Calculated properties

Formula & Space group & Case & experimental value & Functional & Remark & Result \\
\hline
HgZn3SeSTe2 & Cm & - & - & GGA-PBE & - & volume per atom 27 Å³ per atom \\
trigonal Ru6CN2 & P312, trigonal & in the unit cell of Ta6CN2 & - & GGA-PBEsol & - & mean NN distance 2.136 Å; avg. NN distance at the Ru site (3 neighbors) 2.150 Å \\
monoclinic FeMnP2 & Cm, monoclinic & - & - & GGA-PBEsol & - & volume per atom 11 Å³ per atom \\
monoclinic Li5SbO5 & C2/m, monoclinic & uniaxially strained by -3% along [001] & unstrained Li5SbO5 (C2/m): volume 9.64 Å³/atom (diffraction) & PET-OMat-S (machine-learned potential) & - & volume per atom 10 Å³ per atom \\
calcite-type indium orthoborate & R-3c, rhombohedral & - & a = 4.823, c = 15.456 Å (calcite type) & r²SCAN & - & density 5.474 g/cm^3; mean NN distance 1.538 Å; a-axis length 4.850 Å; lattice parameter c 15.51 Å; avg. NN distance at the In site (6 neighbors) 2.174 Å \\
trigonal titanium(IV) sulfide & P-3m1, trigonal & biaxial ε_∥ = +0.5%, (0001) plane & - & PBE+D3(BJ) & doubtful & density of electronic states g(E) within roughly 0.2 eV on either side of the Fermi level 0.170 states/eV per atom \\
rhombohedral H2GeMoO6 & R-3, rhombohedral & - & - & RPBE & - & calculated E_g 1.5 eV \\
hexagonal Co4GdB & P6/mmm, hexagonal & - & - & PBE+U & - & volume per atom 13 Å³ per atom \\
rhombohedral SnSi6C7 & R3m, rhombohedral & biaxial ε_∥ = -1%, (11-20) plane & - & r²SCAN & - & calculated lowest direct bandgap 2.687 eV \\
Ag2In & P63/mmc & - & - & optB88-vdW & - & calculated E_g 0.0 eV \\
rhombohedral InLiCs2Cl6 & R-3m, rhombohedral & biaxial ε_∥ = -1.6%, (0001) plane & - & r²SCAN & - & direction-averaged hole mass m_h (harmonic mean) 1.619 m₀; total energy per atom referenced to zero strain 2.506 meV atom⁻¹; mean in-plane normal stress in the tension-positive convention -0.783 GPa \\
WSSe & - & 2D sheet, uniaxially strained in-plane by +3%, normal to a shortest lattice vector & - & revPBE & - & electron affinity 3.9 eV \\